First-principles data

FeCoAl2 in P4/mmm | EAM (force field) | V/N: 13 A^3/atom
ScCuHfSe4 in Imma | MACE-MPA-0+D3(BJ) (machine-learned potential) | shear modulus (VRH average): 21.13 GPa | VRH-averaged elastic modulus E: 57.62 GPa | VRH Poisson's ratio: 0.363 | polycrystalline longitudinal sound velocity: 3.938 km/s | polycrystalline transverse sound velocity: 1.824 km/s | Debye temperature ΘD from the average sound velocity: 216.6 K
ScHfP2 in R-3m | N12 | V/N: 17 A^3/atom
CBr4 in I-42m | SCAN+rVV10 | V/N: 29 A^3/atom [measured: CBr4 (C2/c): volume = 31.88 Å³/atom (diffraction)]
MoSi2-type Cr2Al, under 6 GPa pressure | r2SCAN | volume change: -2.801 %
Pb6SSeTe4 in Cm | SCAN+rVV10 | electron band mass: 0.15 m0
BaScRhO6 in P-31c, -1% (0001) biaxial strain | PBEsol (remark: doubtful) | total energy per atom referenced to zero strain: 3.946 meV per atom | average in-plane stress (tensile positive): -1.246 GPa
Al3Y3AgCuZn in P-6 | PET-OMat-S (machine-learned potential) | C44: 59.09 GPa | VRH Poisson's ratio: 0.291 | polycrystalline longitudinal sound velocity: 4.862 km/s | polycrystalline transverse sound velocity: 2.639 km/s | Debye temperature ΘD from the average sound velocity: 321.1 K